Formula & Space group & System & Functional & Remark & Result & measured \\
\hline
orthorhombic HfTa₃Pt₈ & Immm & - & DFT (PBEsol) & - & bulk elastic modulus 259 GPa & - \\
delafossite CuAlO₂ & R3̄m & +3% biaxial strain in the (10-10) plane, other dimensions held & hybrid DFT (HSE06) & - & computed direct band gap 4.016 eV & - \\
rhombohedral CdInPSe & R3m & on the lattice of CdInPS & evGW0@r²SCAN & - & computed E_gap 1.61 eV & - \\
hexagonal Pd₂Ge & P6̄2m & -3% biaxial strain in the (0001) plane, other dimensions held & LAK & - & mean density of states in a window of roughly ±0.2 eV centred on E_F 0.209 states/eV per atom; total energy per atom referenced to zero strain 30.17 meV/atom; ⟨σ_∥⟩ (tension positive) -10.91 GPa & - \\
tetragonal Cs₂YbCl₄ & I4/mmm & - & DFT (r2SCAN) & without LO-TO splitting & highest optical phonon frequency at Γ 247 cm^-1 & - \\
A15 V₃Au & - & -0.8% biaxial strain in the (110) plane & PET-MAD-S 1.6 (machine-learned potential) & - & volume per atom 14.1 Å^3/atom & unstrained V3Au (Pm-3m): volume = 15.57 Å³/atom (diffraction) \\
monoclinic LaGaZn & C2/m & - & DFT (PBEsol) & - & longitudinal sound speed in the polycrystalline material 4.131 km s⁻¹; transverse elastic wave velocity in the polycrystal 2.473 km s⁻¹; elastic Debye temperature θ_D 292.4 K & - \\
Ba2RuH6 & Fm-3m & - & optB88-vdW & - & electron band mass 1.09 m_e & - \\
orthorhombic K₂Li₂TiSe₄ & C222 & +2.25% shear strain between [100] and [001] & MS-PBEl & - & computed direct band gap 2.192 eV & - \\
orthorhombic Ti₂TaMo₃ & Cmmm & - & r²SCAN+SOC & - & volume per atom 16.0 Å^3/atom & - \\
cubic V & Im3̄m & - & r²SCAN+rVV10 & - & mean density of states in a window of roughly ±0.4 eV centred on E_F 1.603 states/eV per atom & - \\
Cs2SrSn2SeS3 & Cm & - & PET-MAD-S 1.6 (machine-learned potential) & - & arithmetic mean of the Voigt and Reuss shear moduli 10.39 GPa; VRH Young's modulus 26.80 GPa; maximum phonon frequency at Γ (simulation cell) 276.4 cm^-1; ΔE_mix vs. C2/m Cs₂SrSn₂Se₄ and C2/m Cs₂SrSn₂S₄ -1.089 meV/atom; Voigt-Reuss-Hill Poisson ratio ν_VRH 0.290; longitudinal sound speed in the polycrystalline material 2.879 km s⁻¹ & - \\